{"compound": "MgCd4S5", "space_group": "I-4", "method": "r2SCAN+rVV10", "mean Bader charge (Mg) [e]": 1.67, "mean Bader charge (Cd) [e]": 0.93, "mean Bader charge (S) [e]": -1.08}
{"compound": "Ba2Bi3Sb2", "space_group": "C2/m, no. 12", "method": "r2SCAN+rVV10", "reflectance (450 nm) [%]": 52, "reflectance (550 nm) [%]": 54, "reflectance (633 nm) [%]": 54, "reflectance (650 nm) [%]": 54}
{"compound": "LaNiPt4", "space_group": "P6/mmm, no. 191", "method": "r²SCAN", "volume [Å³ per atom]": 17.8}
{"compound": "C32H26O2", "space_group": "P-1, no. 2", "method": "r2SCAN+rVV10", "electrons per atom (filled shells, C 2p)": 2.8, "band centre from the valence band top (filled shells, C 2p) [eV]": -5.49, "electrons per atom (filled shells, H 1s)": 0.7, "band centre from the valence band top (filled shells, H 1s) [eV]": -6.42, "electrons per atom (filled shells, O 2p)": 4.1, "band centre from the valence band top (filled shells, O 2p) [eV]": -5.40}
{"compound": "RbLiPaS3", "space_group": "P21/m, no. 11", "method": "HSE", "calculated least direct gap [eV]": 2.14}
{"compound": "Mg14AlSi", "space_group": "P-6m2, no. 187", "method": "r²SCAN", "states at the Fermi level [per eV per atom]": 0.40}
{"compound": "ordered Hg0.25Cd0.75Te", "space_group": "P-4m2, no. 115", "method": "HSE", "calculated least direct gap [eV]": 1.11, "calculated band gap with spin-orbit coupling [eV]": 0.82, "calculated least direct gap with spin-orbit coupling [eV]": 0.82, "lab value": "Hg0.25Cd0.75Te (alloy, F-43m): optical gap = 1.15 eV (film, electrodeposited as x = 0.72, annealed at 300 C with Hg loss, optical absorption)"}
{"compound": "Cs4Np3Si4O17", "space_group": "C2/m", "method": "r2SCAN+U", "field gradient Vzz (Si) [×10²¹ V/m²]": 2.15, "field gradient's asymmetry (Si)": 0.29}
{"compound": "SrGeO3", "space_group": "C2/c", "method": "r²SCAN", "bulk modulus [GPa]": 84, "lab value": "SrGeO3 (Pm-3m): bulk modulus = 194 GPa (powder X-ray diffraction in a diamond anvil cell)"}
{"compound": "La8PtIn2", "space_group": "C2/m, no. 12", "method": "r²SCAN", "formation energy [eV per atom]": -0.50}
{"compound": "LaNpBr6", "space_group": "P-6, no. 174", "method": "r2SCAN+U", "volume [Å³ per atom]": 31.3}
{"compound": "Tl3La2DyTe6", "space_group": "C2/m, no. 12", "method": "HSE", "remark": "4f levels left out", "calculated band gap [eV]": 1.20}